Computed values

[AM05] Zr2Mn6B (Fm-3m), spins up-up-down: calculated band gap = 0.00 eV
[evGW0@r2SCAN] Na4CdAs2 (R-3m), -1.2% biaxial strain in the (0001) plane: calculated band gap = 1.39 eV
[OFR2] Ti3VC4 (No. 65): calculated band gap = 0.00 eV
[r2SCAN+D3(BJ)] TaWMo2S8 (No. 156): calculated band gap = 0.00 eV
[HSE06] PdAgZnGa (F-43m): calculated band gap = 0.00 eV
[PBEsol] VNi4S4 (No. 121), same cell size and shape as HfNi4S4: calculated band gap = 0.00 eV
[r2SCAN+rVV10] MgZnBiSbN4 (No. 7), biaxially strained by +2% in the (001) plane: calculated band gap = 1.28 eV
[PBEsol0] CSi5 (No. 155), biaxially strained by -0.5% in the (0001) plane: calculated band gap = 1.43 eV
[LDA] CdZrO3 (R-3), at 6 GPa: calculated band gap = 3.46 eV
[HSE06+D3] C8H6Se2 (No. 14), at a pressure of 4 GPa: calculated band gap = 2.92 eV
[r2SCAN+D3(BJ)] C3H3N7S3 (No. 2), at a pressure of 3 GPa: calculated band gap = 0.51 eV
[PBEsol] CsCuAs (No. 12): calculated band gap = 0.00 eV
[HSE06] Ag6GeSO8 (I41/amd): calculated band gap = 0.79 eV
[PBEsol] β-Sn (I41/amd), +4.5% shear strain between [110] and [001]: calculated band gap = 0.00 eV [measured: unstrained Sn (I41/amd): band gap = 0 eV (a metal, no gap)]
[LDA] CsKGe2Sb2 (No. 156): calculated band gap = 0.20 eV
[HSE06] HfCoGa2 (No. 63), biaxially strained by +1% in the (100) plane: calculated band gap = 0.00 eV
[HSEsol] NiCo2Pd (P3m1): calculated band gap = 0.00 eV
[r2SCAN+D3(BJ)] Bi2Te3-type In2Te3 (R-3m), at 2 GPa: calculated band gap = 0.00 eV [measured: In2Te3 (sphalerite, high-temperature, F-43m) at ambient pressure: band gap = 1.0 eV (298 K, approximate)]
[HSE06] Pd (Im-3m): calculated band gap = 0.00 eV [measured: Pd (phase not stated): band gap = 0 eV (a metal, no gap)]
[HSE06] MnIrZn4 (No. 12), uniaxially strained by +1.5% along [100], zero transverse strain: calculated band gap = 0.00 eV
[Hartree-Fock] ZnSiO3 ilmenite, uniaxial [0001] strain of +1.2%: calculated band gap = 15.37 eV
[HISS] anhydrous phase B (Mg14Si5O24), +2% biaxial strain in (001), no Poisson relaxation: calculated band gap = 7.53 eV
[r2SCAN] In7NAs6 (No. 160), same cell size and shape as In7NP6: calculated band gap = 0.00 eV
[sX-LDA] C10HgMn2O10 (No. 2), at a pressure of 3 GPa: calculated band gap = 3.21 eV
[vdW-DF3-opt1] AgZnTe2 (I-42d), +3% uniaxial strain along [110]: calculated band gap = 0.00 eV
[HSE06] CuIn2Bi (No. 160): calculated band gap = 0.00 eV
[HSE06] BaSrTiS4 (I4mm): calculated band gap = 0.54 eV
[HSE06] MnFeCo16 (No. 12): calculated band gap = 0.00 eV
[HSE06] Mo2IrCo2Pt3 (Pmm2): calculated band gap = 0.00 eV
[BEEF-vdW] MnFe7 (No. 139), +5.4% [100]/[001] shear strain: calculated band gap = 0.00 eV
[HSE06] PbHfO3 (No. 38), same cell size and shape as PbTiO3: calculated band gap = 3.60 eV [measured: unstrained PbHfO3 (perovskite, Pbam): band gap = 3.4 eV (optical measurement)]
[HSE06] Co2Cu5Ni5 (No. 12), biaxially strained by +1.5% in the (001) plane: calculated band gap = 0.00 eV